Simulation summary

crystal  symmetry  case  theory  result  measured
ordered HfS<sub>1.5</sub>Se<sub>0.5</sub>  P3m1  P<sub>S</sub> defect (site 1 of 3), 1 out of 12  PBE+D3(BJ)  unit-cell edge length a 3.634 Å; unit-cell edge length c 11.53 Å; mean dopant–neighbour distance over the 3 closest atoms 2.572 Å; relative change in volume per atom -1.627 %  -
YNiSb  F-43m  -  r2SCAN meta-GGA  unit-cell edge length a 6.331 Å; crystal density 7.052 g/cm3; ⟨d<sub>NN</sub>⟩ 2.741 Å; average distance from Y to its 4 nearest neighbors 2.741 Å  a = 6.312 Å (diffraction)
LaTe<sub>3</sub>  Cmcm  -  PBE+D3(BJ)  unit-cell edge length a 4.385 Å; cell parameter along the b axis 26.04 Å; unit-cell edge length c 4.362 Å; crystal density 6.958 g/cm3; ⟨d<sub>NN</sub>⟩ 3.161 Å; mean interlayer distance 13.02 Å  a = 4.392, b = 26.245, c = 4.417 Å (powder XRD, on the paper's own axes), density 6.88 g/cm³ (orthorhombic (pseudotetragonal))
ordered Ge<sub>0.5625</sub>Si<sub>0.4375</sub>  P3m1  P<sub>Si</sub> defect (site 6 of 7), 1 out of 21  DFT (PBE)  unit-cell edge length a 3.975 Å; unit-cell edge length c 26.05 Å; mean dopant–neighbour distance over the 4 closest atoms 2.412 Å; relative change in volume per atom 0.043 %  -